Simulation summary

| crystal | space group | case | functional | remark | result | observed |
|---|---|---|---|---|---|---|
| Sc2FeSi2 | C2/m | - | DFT-PBE | - | theoretical k-mesh bandgap (can be wider than the actual bandgap, values under 0.1 eV given as 0) 0.00 eV | - |
| HfZr3C3N | R3m | (0001) in-plane biaxial strain of +1.6% | rev-vdW-DF2 | - | density of states within about 0.2 eV of the Fermi energy 0.157 states/eV per atom | - |
| Be2RuPt | P4/mmm | - | DFT-PBE | doubtful | lowest zone-center optical phonon frequency (negative if imaginary) 193.8 1/cm | - |
| AgZn | R-3m | - | vdW-DF-cx | - | density of states within about 0.2 eV of the Fermi energy 0.276 states/eV per atom | - |
| D022 tantalum trialuminide | - | +2% axial strain along [110] at fixed cross-section | DFT-r2SCAN | - | density of states within about 0.2 eV of the Fermi energy 0.137 states/eV per atom; strain energy Es 6.164 meV/atom; uniaxial stress σ (positive in tension) 6.104 GPa | - |
| HfTiSn2S8 | C2/m | - | DFT-r2SCAN | - | V/N 22.7 Å3/atom | - |
| BaSrSb4O12 | P2/m | (001) in-plane biaxial strain of -2.25% | DFT-PBE | - | V/N 15.4 Å3/atom | - |
| rocksalt indium nitride | Fm-3m | - | DFT-PBEsol | - | longitudinal wave velocity of the polycrystalline aggregate 6.144 km s⁻¹; transverse acoustic velocity vT in polycrystalline form 3.574 km s⁻¹; Debye temperature ΘD from the average sound velocity 504.8 K | InN (P63mc): Debye temperature = 660 K (298 K) |
| CdCoAl4 | Pmma | - | DFT-PBE | - | V/N 16.6 Å3/atom | - |
| GeSi3O8 | C2 | -2.4% strain applied along the [010] axis | SevenNet-l3i5+D3(BJ) (machine-learned potential) | - | strain energy Es 1.203 meV/atom; uniaxial stress σ (positive in tension) -1.135 GPa | - |
| Pt2HgTe3 | P-3m1 | - | MACE-MPA-0 (machine-learned potential) | - | lowest zone-center optical phonon frequency (negative if imaginary) 44.87 1/cm | - |
| BaSrHf2O6 | P4/mmm | - | DFT-r2SCAN | - | CBM effective mass 0.47 m_0 | - |
| β-tin silicon | I41/amd | - | DFT-PBE | - | density of states within about 0.2 eV of the Fermi energy 0.356 states/eV per atom; mean carrier speed at the Fermi energy 12.65 10⁵ m/s; G_VRH 53.93 GPa; Young's modulus (Voigt–Reuss–Hill average) 138.5 GPa; energy difference ΔE relative to the diamond-type (A4) structure 293.6 meV/atom; Voigt-Reuss-Hill Poisson ratio ν_VRH 0.284 | Si (Fd-3m): shear modulus = 64 GPa (300 K), Young's modulus = 165 GPa (single crystal, whisker), Poisson's ratio = 0.28 (298 K) |
| CSi3O8 | C2/m | - | DFT-PBEsol | without LO-TO splitting | highest-frequency Γ mode without LO–TO splitting 982 1/cm | - |
| wurtzite SiGe | - | - | DFT-PBE | - | E_f 0.04 eV per atom | - |
| CaF2 | Fm-3m | at 2.5 GPa | PET-OMat-S (machine-learned potential) | - | V/N 13.6 Å3/atom | CaF2 (Fm-3m) at ambient pressure: volume = 13.59 Å³/atom (diffraction) |